When rhombohedral Sn2Ge2SSe3 (R3m, #160) (under uniaxial strain of -0.75% in the [11-20] direction) is calculated with vdW-DF-cx (remark: doubtful: the gap is so narrow that the bands may be crossed or inverted), the calculated band-gap energy is 0.13 eV.
When tetragonal MgIn2Se4 (I-42m, #121) (under biaxial strain of -0.8% in the (110) plane) is calculated with TASK, the calculated band-gap energy is 2.32 eV.
When tetragonal AgCuPbSiTe4 (I-4, #82) is calculated with PBEsol, the calculated band-gap energy is 0.33 eV.
We ran r2SCAN on tetragonal AgNi2VS4 (P-42m, #111) (under uniaxial strain of -1.2% in the [110] direction) and found that its calculated band-gap energy is 0.00 eV.
We ran HSE12s on rhombohedral ZnSnAs2 (R3m, #160) and found that its calculated band-gap energy is 0.00 eV. Experimentally, ZnSnAs2 (I-42d) has a band gap of 0.7 eV.
When tetragonal NiRu (P4/mmm, #123) (constrained to the NiPt lattice) is calculated with TPSS, the calculated band-gap energy is 0.00 eV.
We ran GW (G0W0 from r²SCAN) on monoclinic Ca4Zn2SbAsBi2 (Cm, #8) and found that its calculated band-gap energy is 0.95 eV.
When chalcopyrite ZnSiP2 is calculated with DD-RSH-CAM, the calculated band-gap energy is 1.96 eV. Experiment gives it a band gap of 2.08 eV (300 K, pseudodirect, reflectance spectra).
When monoclinic CdBiS2Br (C2/m, #12) is calculated with r2SCAN, the calculated band-gap energy is 2.15 eV.
When tetragonal Ta3Si (I4/mmm, #139) is calculated with r2SCAN, the calculated band-gap energy is 0.00 eV. When Ta3Si (A15, Pm-3n) is measured, the band gap is 0 eV (a metal, no gap).
We ran rVV10 on 3R-MoSe2 (under uniaxial strain of +0.5% in the [1-100] direction) and found that its calculated band-gap energy is 0.79 eV. Measurements on MoSe2 (3-layer polytype, R3m) find an optical gap of 1.4 eV (nanostructure, 2 layers, 4 K, photoluminescence).
When orthorhombic LaOsSi3 (Fmm2, #42) is calculated with r²SCAN+SOC, the calculated band-gap energy is 0.00 eV.
When orthorhombic SrPb4Se2S3 (Immm, #71) is calculated with HSE06, the calculated band-gap energy is 1.42 eV.
When In5Al2P4As3 (R3m) (+2.4% biaxial strain in the (0001) plane) is calculated with HISS, the calculated band-gap energy is 1.65 eV.
When CaIn3 (Fm-3m) is calculated with HSE06, the calculated band-gap energy is 0.00 eV.
When monoclinic Rb2Li2PtO4 (C2/m, #12) is calculated with HSE06, the calculated band-gap energy is 2.84 eV.
When rock-salt ZrC (Fm-3m) (+2% uniaxial strain along [111], other dimensions held) is calculated with rSCAN, the calculated band-gap energy is 0.00 eV.
We ran HSE12 on CaZnTe2 (P-31m) and found that its calculated band-gap energy is 0.00 eV.
We ran PBEsol on rhombohedral Be3ZnS2Se2 (R3m, #160) (under biaxial strain of -1.5% in the (0001) plane) and found that its calculated band-gap energy is 1.37 eV.
We ran vdW-DF on ZrCu2Ni2Ga (Imm2) and found that its calculated band-gap energy is 0.00 eV.
When Al2Te3 (Imm2) is calculated with HISS, the calculated band-gap energy is 1.99 eV. In experiments on Al2Te3 (phase not stated), the band gap is 2.5 eV.
When Sn3S4Se2 (C2/m) (-4.5% uniaxial strain along [010], other dimensions held) is calculated with HSE12, the calculated band-gap energy is 1.39 eV.
When cubic PbSiO3 (Pm-3m, #221) (under biaxial strain of -3% in the (001) plane) is calculated with HSE06, the calculated band-gap energy is 2.69 eV.
We ran MN12-L on triclinic AgZnGaTe3 (P1, #1) and found that its calculated band-gap energy is 0.30 eV.